Computed values

ReAuO₄ (I-4) by mBEEF => calculated E_g^dir 1.569 eV
La₂PTe (R-3m), constrained to the La₂AsTe lattice by DFT-PBEsol => lowest zone-center optical phonon frequency (negative if imaginary) 97.16 cm⁻¹, ρ_ab (phonon-limited, 300 K) 26.15 μΩ cm, phonon-limited resistivity along the c axis at 300 K 43.12 μΩ cm, electron-phonon coupling constant λ 0.265, electron MFP at 300 K 7.886 nm
PtSrO₃ (Imma), biaxial ε_∥ = -2%, (100) plane by DFT-r2SCAN => calculated E_g^dir 0.392 eV
PdFe₄Hf (F-43m) by TM => calculated band gap E_g 0.00 eV
Ga₂La (P6/mmm) by RPA@r2SCAN => E_f -0.78 eV per atom; vs experimental value: formation enthalpy -208 kJ/mol (give or take 0.025, by direct synthesis calorimetry)
Ge₂N₂O (Cmc2₁), under uniaxial strain of -1% in the [010] direction by HISS => calculated E_g^dir 5.552 eV
In₂Y₂S (R-3m), biaxial ε_∥ = +1%, (0001) plane by PET-MAD-S 1.6 (machine-learned potential) => energy difference ΔE with respect to the unstrained lattice 1.476 meV per atom, mean in-plane stress (negative in compression) 0.856 GPa
ordered Mg₀.₂₅Cd₀.₇₅S₀.₇₅Se₀.₂₅ (P3m1), at 1 GPa by DFT-HSE06 => lattice parameter along the a axis 4.153 Å, unit-cell parameter c 13.51 Å, ρ_calc 4.417 g cm⁻³, mean nearest-neighbor separation 2.527 Å, minimum distance from Mg to its nearest neighbors 2.488 Å, longest Mg–X distance (X = first-shell neighbor) 2.570 Å